According to LDA, β-Sn3N4 (P63/m) (remark: doubtful: the gap is so narrow that the bands may be inverted) has an average electron effective mass of 0.09 m_0.
According to SevenNet-l3i5 (machine-learned potential), Y2LuScO6 (P3m1, #156) (P3m1 ordering, 30% unlike pairs) has a V/N of 13.0 Å³/atom.
At the SCAN level, InGaAsSb (Pmm2, #25) (-1.5% equibiaxial strain in (010)) shows an energy difference ΔE with respect to the unstrained lattice of 4.361 meV atom⁻¹ and a mean in-plane stress (negative in compression) of -1.592 GPa.
According to PBE, CdZn3S2Se2 (P3m1, #156) (-1.2% equibiaxial strain in (0001)) has an out-of-plane strain ε_⊥ for the (0001) orientation of 0.752 %.
According to PBE+D4, KLaBi (I4/mmm) (+2.25% shear strain between [001] and [100]) has an average DOS within approximately ±0.2 eV of the Fermi level of 0.668 states/eV per atom.
At the PBE level, Ni2GaAs (Pmn21, #31) (remark: doubtful) shows an electronic density of states at the Fermi level N(E_F) of 0.406 states/eV per atom.
At the PBE level, TiO2 (P42/nmc, #137) shows an E_form of -2.89 eV atom⁻¹. Experiment gives TiO2 (rutile, P42/mnm) a formation enthalpy of -945 kJ/mol (298 K).
According to LDA, 1T-TaSe2 (P-3m1) (+1% biaxial strain in the (0001) plane) has a V/N of 20.6 Å³/atom. Measurements on unstrained TaSe2 (P63/mmc) find a volume of 21.67 Å³/atom (diffraction).
At the PBE+D3(BJ) level, HfSSe (P3m1, #156) shows a hole effective mass (harmonic mean over directions) of 0.290 m_0.
According to optB88-vdW, CaLa2Hf (P-3m1, #164) has a computed E_g of 0.00 eV.
According to PBE, a sheet of HfNbS4 (-1% biaxial strain in its plane) has a ⟨d_NN⟩ of 2.496 Å, a separation of the outermost nuclei along the surface normal of 3.048 Å, a shortest Nb nearest-neighbour distance of 2.485 Å and a largest Nb–ligand distance in the first coordination shell of 2.494 Å.
At the PBEsol level, Zr3NiSi4 (Pm) shows a V/N of 16.2 Å³/atom.
At the r2SCAN level, Cs2K3CuO2Te (P-4m2) shows an average electron effective mass of 0.56 m_0.
According to MACE-MPA-0 (machine-learned potential), Sr2HfTiO6 (P4/mmm, #123) ((001) in-plane biaxial strain of +3%, no out-of-plane cell relaxation) has an energy difference ΔE with respect to the unstrained lattice of 27.73 meV atom⁻¹ and a mean in-plane stress (negative in compression) of 10.37 GPa.
According to PW91, ScGaS3 (P3m1, #156) (pressurized to 0.5 GPa) has a computed minimum vertical band gap of 1.306 eV.
According to PBE, Pb2ZrTiO6 (Amm2, #38) (remark: doubtful: it includes the strain energy of another functional's geometry) has an E_form of -2.35 eV atom⁻¹.